crystal, space group, case, experiment, functional, remark, result
C15 CaNi2, Fd-3m, on the lattice of YNi2, -, r2SCAN meta-GGA, -, mean density of states in a window of roughly ±0.2 eV centred on EF 0.765 states/eV per atom; spin polarization near the Fermi level -18.88 %; largest single-site spin moment (m_max) 0.251 Bohr magnetons
CsCl-type LaAg, Pm-3m, -, "a = 3.78 Å (CsCl type, 298 K)", r2SCAN meta-GGA, -, "mass density 7.375 g cm⁻³; average distance from each atom to its closest neighbor 3.305 Å; lattice parameter along the a axis 3.816 Å; ⟨dNN⟩ (Ag site, 8-fold coordination) 3.305 Å"
fluorite-type AuGa2, -, on the lattice of PtGa2, -, RPBE, -, mean density of states in a window of roughly ±0.2 eV centred on EF 0.301 states/eV per atom; average vF 11.23 10⁵ m/s; G_Hill 16.65 GPa; Young's modulus (Voigt–Reuss–Hill average) 47.47 GPa; elastic stiffness coefficient c11 118.9 GPa; elastic stiffness coefficient c12 99.07 GPa
CaPd2Si2, I4/mmm, -, -, AM05, -, cell volume per atom 17 Å³ per atom
tetragonal rutile tin(IV) oxide, -, -1.5% biaxial strain in the (001) plane, "unstrained SnO2 (rutile, P42/mnm): band gap = 3.7 eV (0 K)", HSE06@PBE, -, theoretical VBM–CBM gap 2.9 eV
delafossite CuGaO2, R-3m, -, volume = 11.32 Å³/atom (diffraction), DFT (PBEsol), -, cell volume per atom 11 Å³ per atom
Zr2Ag, I4/mmm, -, -, r2SCAN meta-GGA, -, basal-plane ρe-ph at 300 K 27.97 uOhm cm; phonon resistivity ρph parallel to c at T = 300 K 21.39 uOhm cm; dimensionless electron–phonon coupling λel-ph 0.337; average distance an electron travels between collisions at 300 K 7.524 nm
ordered AlAs0.75P0.25, P-43m, -, -, GFN1-xTB (tight binding), -, polycrystalline longitudinal sound velocity 5.581 km/s; S-wave velocity of the polycrystalline material 2.949 km/s; elastic Debye temperature θD 352.7 K
hexagonal trilithium phosphide, -, -, -, DFT (PBE), -, electron band mass 0.29 m0
half-Heusler TaFeSb, F-43m, -, band gap = 0.53 eV (room-temperature FTIR reflectance), WC, -, theoretical VBM–CBM gap 0.9 eV
Heusler LiNi2Ge, -, -, -, r2SCAN meta-GGA, -, mean density of states in a window of roughly ±0.2 eV centred on EF 0.622 states/eV per atom; average vF 4.832 10⁵ m/s; G_Hill 44.44 GPa; Young's modulus (Voigt–Reuss–Hill average) 121.4 GPa; elastic stiffness coefficient c11 162.5 GPa; elastic stiffness coefficient c12 145.4 GPa
gamma titanium monoaluminide, -, at 8 GPa, -, r2SCAN meta-GGA, -, cell volume per atom 15 Å³ per atom
Na4H3I, Pm-3m, -, -, DFT-LDA, doubtful: the cell and its end members may not have kept one structure, ΔE_mix vs. Fm-3m NaI and Fm-3m NaH 235.5 meV/atom
cubic SrF2, Fm-3m, -2.4% biaxial strain in the (001) plane, -, DFT (PBE), -, theoretical Eg (direct) 6.870 eV
ordered Hg0.5Zn0.5Se, R3m, -, -, DFT (PBEsol), -, G_Hill 19.26 GPa; Young's modulus (Voigt–Reuss–Hill average) 51.85 GPa; elastic stiffness coefficient c11 83.21 GPa; elastic stiffness coefficient c12 40.76 GPa; elastic stiffness coefficient c13 39.79 GPa; elastic stiffness coefficient c33 100.5 GPa
RhAgCu2, P3m1, -, -, DFT (PBEsol), -, elastic stiffness coefficient c13 108.7 GPa; elastic stiffness coefficient c33 282.1 GPa; elastic stiffness coefficient c44 44.22 GPa; unscreened plasma energy averaged over polarisation directions 6.645 eV; basal-plane Drude plasma energy ħω_p 7.098 eV; c-axis unscreened plasma energy 5.629 eV
ordered Mg0.5Zn0.5Se, P3m1, -1% biaxial strain in the (0001) plane, -, DFT-LDA, -, hole conductivity effective mass (directional harmonic mean) 0.323 m0
ordered ZnSe0.5Te0.5, P-4m2, +1% uniaxial strain along [001], -, DFT (PBEsol), -, "wavenumber of the lowest-lying optical phonon at the Brillouin zone centre (negative if imaginary) 59.79 cm^-1; lattice thermal conductivity at 300 K, averaged over x, y and z 12.29 W/(m K); κL perpendicular to c at 300 K 12.41 W/(m K); lattice thermal conductivity κL along c at 300 K 12.04 W/(m K); directionally averaged lattice thermal conductivity at 300 K without isotope scattering 12.75 W/(m K)"
ordered Cs0.25K0.75H, Pm-3m, -, -, DFT-LDA, -, cell volume per atom 23 Å³ per atom
V, Im-3m, at 8 GPa, V (Im-3m) at ambient pressure: resistivity = 20 μΩ cm (293 K), r2SCAN meta-GGA, doubtful, electrical resistivity at 300 K 26 uOhm cm
ferroelectric LiNbO3, R3c, at 8 GPa, -, DFT (PBEsol), -, relative volume change -5.807 %
NiAs-type rhodium monotelluride, -, -, -, DFT (PBEsol), -, mean density of states in a window of roughly ±0.2 eV centred on EF 0.633 states/eV per atom; unscreened plasma energy averaged over polarisation directions 5.829 eV; basal-plane Drude plasma energy ħω_p 5.438 eV; c-axis unscreened plasma energy 6.541 eV; direction-averaged ρλ 10.05 10⁻¹⁶ Ω m²; in-plane ρ0 × λ (⊥ c) 11.36 10⁻¹⁶ Ω m²
copper (Cu), Fm-3m, -2.25% biaxial strain in the (001) plane, unstrained Cu (Fm-3m): volume = 11.81 Å³/atom (diffraction), ADP (force field), -, cell volume per atom 12 Å³ per atom
CaSnN2, R-3m, -, -, DFT (PBEsol), -, cell volume per atom 19 Å³ per atom